r2SCAN+rVV10 run on ordered W₀.₅Mo₀.₅Te₂ (space group No. 187) (remark: doubtful) finished: hole mass (harmonic mean over directions) = 1.283 m_e
PBEsol run on fluorite-type CuAl2 (space group Fm-3m) finished: formation energy = -0.18 eV/atom [experiment: CuAl2 (I4/mcm): formation enthalpy = -9.75 kcal/mol (298 K)]
PBE+U run on CrTaO₄ (space group No. 109), NM calculation (remark: doubtful: it includes the strain energy of another functional's geometry) finished: energy relative to the ferromagnetic start = 3796 meV per Cr atom
r²SCAN run on CdHfMoO6 (space group P312) finished: electron effective mass = 1.38 m_e
PBEsol run on monoclinic CoGe (space group No. 12), biaxial ε_∥ = +1.2%, (001) plane finished: longest distance from Ge to its first shell of neighbours = 2.521 Å, strain normal to the (001) plane = -0.741 %
non-SCC DFTB (tight binding) run on fluorite-type SiO₂ finished: energy relative to the C2/c structure = 1592 meV/atom
PBE run on AgO (space group P42/mmc), +1.6% biaxial strain in the (001) plane finished: volume = 15.5 Å³/atom [experiment: unstrained AgO (C2/c): volume = 13.31 Å³/atom (diffraction)]
SevenNet-l3i5+D3(BJ) (machine-learned potential) run on CrBr2 (space group P-1), +1% biaxial strain in the (001) plane finished: energy relative to the unstrained cell = 1.116 meV/atom, mean in-plane stress, positive in tension = 0.679 GPa
r²SCAN run on RbF, 2D sheet finished: ionization potential = 5.92 eV
MACE-MPA-0 (machine-learned potential) run on In₂AlN₃ (space group No. 164), [11-20] axis strained by +2.4%, remaining dimensions unchanged finished: energy relative to the unstrained cell = 6.465 meV/atom, uniaxial stress, positive in tension = 7.303 GPa
PET-OMat-S (machine-learned potential) run on Mn₂SiO₄ (space group No. 121) (remark: not the ground state) finished: shear modulus (Hill average) = 24.96 GPa, Young's modulus (Hill average) = 68.30 GPa, elastic constant C11 = 125.9 GPa, elastic constant C12 = 79.98 GPa, elastic constant C13 = 75.14 GPa, elastic constant C33 = 87.79 GPa [experiment: Mn2SiO4 (olivine, Pnma): shear modulus = 54.6 GPa (single crystal, 298 K, Hill average of single-crystal constants, resonance)]
WC run on RhCd₂ (space group No. 123), biaxial ε_∥ = +1.6%, (001) plane finished: volume = 20.7 Å³/atom
WC run on Pb2HfTaO6 (space group P4/mmm) finished: density of states within about 0.2 eV of the Fermi level = 0.361 states/eV per atom
PBEsol run on RuAl2 (space group I4/mmm), -1% uniaxial strain along [100] finished: energy relative to the unstrained cell = 1.202 meV/atom, uniaxial stress, positive in tension = -2.576 GPa
PBE+D3 run on CsLaS₂ (space group No. 166), [0001]–[1-100] shear strain: +3% finished: energy relative to the unstrained cell = 1.779 meV/atom, shear stress = 0.592 GPa
rSCAN run on Heusler MnAu₂Al finished: density of states within about 0.2 eV of the Fermi level = 0.355 states/eV per atom, mean Fermi velocity = 9.180 10⁵ m/s, spin polarisation near the Fermi level = -32.55 %, largest spin moment on one atom = 4.055 μB
MACE-MPA-0 (machine-learned potential) run on Ga₂AlN₃ (space group No. 8), biaxial ε_∥ = -0.75%, (001) plane finished: energy relative to the unstrained cell = 1.276 meV/atom, mean in-plane stress, positive in tension = -2.423 GPa
GFN1-xTB (tight binding) run on WSSe (space group No. 164), uniaxially strained by +2.4% along [1-100] finished: lowest optical phonon at the zone centre (negative if imaginary) = 21.77 cm⁻¹
LDA run on CoAuAl₃ (space group No. 156), uniaxially strained by +2% along [0001] finished: volume = 14.9 Å³/atom
r²SCAN run on B₄PN₃ (space group No. 215) finished: lowest optical phonon at the zone centre (negative if imaginary) = 499.9 cm⁻¹
PBEsol run on TiNbO₄ (space group No. 44) (remark: doubtful) finished: volume = 18.0 Å³/atom
PBEsol run on purple plague (AuAl₂), uniaxially strained by +1.5% along [001] (remark: without LO-TO splitting) finished: highest zone-center phonon = 270 cm-1
vdW-DF-cx run on theta-CuGa₂, biaxial ε_∥ = -1.5%, (001) plane finished: lowest optical phonon at the zone centre (negative if imaginary) = 68.41 cm⁻¹
HSE06 run on SrSnTi₂O₆ (space group No. 225) finished: calculated band gap = 2.55 eV
RPBE run on PdSb (space group No. 194), initialized in the wurtzite phase (remark: doubtful) finished: mean Fermi velocity = 6.179 10⁵ m/s
PBE run on Cu₄In₃GaO₈ (space group No. 12) (remark: doubtful: it includes the strain energy of another functional's geometry) finished: formation energy = -1.10 eV/atom
PBE run on TiMoN₂ (space group No. 187), biaxial ε_∥ = +1%, (0001) plane finished: calculated band gap = 0.00 eV
PET-MAD-S 1.6 (machine-learned potential) run on ordered Cd₀.₅Hg₀.₅Se (space group No. 156) finished: volume = 29.3 Å³/atom
PBEsol run on cubic perovskite PbTiO₃ (remark: doubtful) finished: electron effective mass = 0.65 m_e
rev-vdW-DF2 run on ordered MoS₀.₂₅Te₁.₇₅ (space group No. 8), biaxial ε_∥ = -2%, (001) plane finished: calculated band gap = 0.43 eV
PBE run on AlBNAs (space group R3m), -1.5% biaxial strain in the (0001) plane (remark: without LO-TO splitting) finished: highest zone-center phonon = 848 cm-1
PBEsol run on SnCO4 (space group P21) finished: electron effective mass = 0.46 m_e